{"compound": "AlRuTi2", "space_group": "P4/mmm", "system": "on the lattice of Ti2RuCu", "method": "SevenNet-l3i5 (machine-learned potential)", "shear modulus (Hill average) [GPa]": 31.63, "Young's modulus (Hill average) [GPa]": 89.49, "elastic constant C11 [GPa]": 229.1, "elastic constant C12 [GPa]": 169.7, "elastic constant C13 [GPa]": 157.4, "elastic constant C33 [GPa]": 179.3}
{"compound": "RuNiSi2", "space_group": "P4/mmm", "method": "PET-OMat-S (machine-learned potential)", "shear modulus (Hill average) [GPa]": 65.86, "Young's modulus (Hill average) [GPa]": 178.7, "elastic constant C11 [GPa]": 298.6, "elastic constant C12 [GPa]": 141.9, "elastic constant C13 [GPa]": 173.9, "elastic constant C33 [GPa]": 302.3}
{"compound": "Ru3TaTi2", "space_group": "P4/mmm", "method": "DFT-r2SCAN", "shear modulus (Hill average) [GPa]": 109.3, "Young's modulus (Hill average) [GPa]": 284.6, "elastic constant C11 [GPa]": 412.6, "elastic constant C12 [GPa]": 145.8, "elastic constant C13 [GPa]": 156.2, "elastic constant C33 [GPa]": 422.4}
{"compound": "rock-salt NaBr", "space_group": "Fm-3m", "method": "PET-OMAD-S (machine-learned potential)", "shear modulus (Hill average) [GPa]": 12.31, "Young's modulus (Hill average) [GPa]": 30.83, "elastic constant C11 [GPa]": 44.69, "elastic constant C12 [GPa]": 8.74, "elastic constant C44 [GPa]": 9.52, "Poisson's ratio (Hill average)": 0.252, "experiment": "shear modulus = 11.41 GPa (rock salt, 300 K, Hill average of single-crystal constants, ultrasonic pulse), Young's modulus = 29 GPa, C11 = 39.7 GPa (300 K), C12 = 10.01 GPa (cubic, single crystal, 300 K), C44 = 9.7 GPa (rock-salt, single crystal, 293 K), Poisson's ratio = 0.27 (single crystal, 300 K, isotropic average of handbook single-crystal elastic constants)"}
{"compound": "ScAlAs2", "space_group": "P3m1", "method": "DFT (LDA)", "shear modulus (Hill average) [GPa]": 14.15, "Young's modulus (Hill average) [GPa]": 39.61, "elastic constant C11 [GPa]": 90.53, "elastic constant C12 [GPa]": 48.51, "elastic constant C13 [GPa]": 54.86}
{"compound": "ordered TaGe0.5Si1.5", "space_group": "P4mm", "method": "PET-MAD-S 1.6 (machine-learned potential)", "shear modulus (Hill average) [GPa]": 129.2, "Young's modulus (Hill average) [GPa]": 302.3, "elastic constant C11 [GPa]": 250.6, "elastic constant C12 [GPa]": 104.0, "elastic constant C13 [GPa]": 81.26, "elastic constant C33 [GPa]": 349.6}
{"compound": "Cd3SnTe4", "space_group": "P4/mmm", "method": "PET-OMAD-S (machine-learned potential)", "shear modulus (Hill average) [GPa]": 22.27, "Young's modulus (Hill average) [GPa]": 58.01, "elastic constant C11 [GPa]": 75.95, "elastic constant C12 [GPa]": 45.27, "elastic constant C13 [GPa]": 24.04, "elastic constant C33 [GPa]": 102.3}
{"compound": "KS2Y", "space_group": "R-3m", "system": "-1.5% biaxial strain in the (0001) plane", "method": "DFT-PBEsol", "shear modulus (Hill average) [GPa]": 31.29, "Young's modulus (Hill average) [GPa]": 78.00, "elastic constant C11 [GPa]": 103.1, "elastic constant C12 [GPa]": 29.60, "elastic constant C13 [GPa]": 28.33}